Simulation summary

Within r²SCAN+U, Ni3HfO5 [Pc, #7] is found to have a magnetic moment of 0.0 μ_B/atom.
Within r2SCAN, CaAu2Al [Pnma, #62] is found to have a bulk modulus B0 of 78 GPa.
Zr2(BO4)(PO4) [I-4, #82] was studied in r2SCAN, where its rigidity modulus equals 111 GPa and its Young's modulus E equals 290 GPa.
Within r²SCAN+U, GaAlVO4 [Imma, #74] is found to have a density of 5.03 g cm⁻³.
As measured, BaCdO2 (Pnma) has a volume of 16.86 Å³/atom (diffraction). BaCdO2 [Fdd2, #43] was studied in r2SCAN, where its cell volume per atom equals 18 Å^3/atom.
Ti4VO5 [C2/m, #12] was studied in r2SCAN, where its largest atomic magnetic moment equals 1.32 Bohr magnetons, its magnetization equals 0.00 T, its spin polarization ratio at the Fermi energy (absolute value) equals 0.00 % and its energy of the lowest non-ferromagnetic order relative to the ferromagnetic state equals -142 meV per magnetic atom.
Cr9Te [P4/mmm, #123] (double counting: fixed, bands: r2scan, kelvin: 600) was studied in r²SCAN+DMFT at 600 K with a fixed double counting, paramagnetic, where its PM-state E_gap (DMFT) equals 0.0 eV, its largest PM-state long-lived site magnetic moment along one axis calculated with DMFT equals 2.23 Bohr magnetons and its highest DMFT-calculated instantaneous local moment along the quantization axis equals 3.02 Bohr magnetons.
Sn2MoTe5 [Cm, #8] was studied in r²SCAN+rVV10 (remark: the magnetic order is undecided), where its magnetic moment equals 0.1 μ_B/atom.
Within r²SCAN+rVV10, Sc2GeSe4 [Fd-3m] is found to have a density of 4.46 g cm⁻³, a ΔE vs. competing phases of 88 meV atom⁻¹ and a cohesive energy (E_coh) of 4.72 eV per atom.
FeTiAsSe2 [P21/m, #11] was studied in r²SCAN+rVV10, where its density equals 5.85 g cm⁻³, its ΔE vs. competing phases equals 70 meV atom⁻¹, its cohesive energy (E_coh) equals 4.43 eV per atom and its total density of states (TDOS) at EF equals 0.46 per eV per atom.
LaMoN3 [Pna21, #33] was studied in r2SCAN, where its bulk modulus B0 equals 153 GPa.
Mg3Au2Al5 [C2/m, #12] was studied in r2SCAN, where its formation enthalpy equals -0.3 eV per atom.
Within r2SCAN, SrSc2TiS6 [P-31m, #162] is found to have a cell volume per atom of 25 Å^3/atom.
YAl3S6 [Cc, #9] (spin polarization neglected) was studied in r²SCAN+rVV10, where its formation enthalpy equals -1.4 eV per atom.
Within r2SCAN, AuGaZrO4 [P4/nmm] is found to have a magnetic moment of 0.0 μ_B/atom.
Within r2SCAN, TiFe3Co4 [P4/mmm, #123] is found to have a largest atomic magnetic moment of 3.12 Bohr magnetons, a magnetization of 1.85 T, a spin polarization ratio at the Fermi energy (absolute value) of 10 % and an energy of the lowest non-ferromagnetic order relative to the ferromagnetic state of 221 meV per magnetic atom.
Within r2SCAN, Ir3Cu5 [P4/nmm] is found to have a magnetic moment of 0.0 μ_B/atom.
Cu4OI2 [P222, #16] was studied in r²SCAN+rVV10, where its magnetic moment equals 0.0 μ_B/atom.
Within r²SCAN+rVV10, InSiPS2 [Cc, #9] is found to have a magnetic moment of 0.0 μ_B/atom.
Within r2SCAN, CaLa3NiPd11 [Fmm2, #42] is found to have a density of 9.76 g cm⁻³, a ΔE vs. competing phases of 74 meV atom⁻¹, a cohesive energy (E_coh) of 4.65 eV per atom and a total density of states (TDOS) at EF of 0.38 per eV per atom.
Mo2Sb3P2 [P3m1, #156] was studied in r²SCAN+rVV10, where its formation enthalpy equals -0.3 eV per atom.
Cr2InAs3 [R3m, #160] was studied in r²SCAN+rVV10, where its magnetic moment equals 0.1 μ_B/atom.
Nb7S9 [R3, #146] was studied in r²SCAN+rVV10, where its cell volume per atom equals 17 Å^3/atom.
Within PBEsol, Cr5AlC4 [P63/mmc, #194] is found to have a magnetic moment of 0.2 μ_B/atom.
wurtzite BeS [P63mc] was studied in HSE06, where its calculated Eg^dir equals 6.22 eV.
Within r²SCAN+U, Li2AlMoO4 [R-3m, #166] is found to have a density of 4.90 g cm⁻³, a ΔE vs. competing phases of 122 meV atom⁻¹ and a total density of states (TDOS) at EF of 0.11 per eV per atom.
Within PBEsol, MnFeC [P63mc, #186] is found to have a density of 8.00 g cm⁻³, a ΔE vs. competing phases of 73 meV atom⁻¹ and a total density of states (TDOS) at EF of 0.76 per eV per atom.
GeSb2Se5 [C2/m, #12] was studied in r²SCAN+rVV10, where its calculated Eg^dir equals 0.43 eV.
Within r2SCAN, Ti5VCrBi [P4/mmm, #123] is found to have a bulk modulus B0 of 99 GPa.
Within PBEsol+DMFT at 600 K with a fixed double counting, paramagnetic, NbMn2C2 [R-3m, #166] (double counting: fixed, bands: pbesol, kelvin: 600) is found to have a PM-state E_gap (DMFT) of 0.0 eV, a largest PM-state long-lived site magnetic moment along one axis calculated with DMFT of 1.84 Bohr magnetons and a highest DMFT-calculated instantaneous local moment along the quantization axis of 2.59 Bohr magnetons.
Within r2SCAN, Hf5Fe2Cu [R-3m, #166] is found to have a cell volume per atom of 21 Å^3/atom.
Within r²SCAN+rVV10, Pb2ZrO4 [P42/mbc, #135] (spin polarization neglected) is found to have a density of 7.56 g cm⁻³ and a cohesive energy (E_coh) of 5.69 eV per atom.